First-principles data

vdW-DF-cx run on weissbergite (TlSbS2) [P-1] finished: mean atomic volume = 26 A^3/atom [observed: volume 26.66 Å³/atom (diffraction)]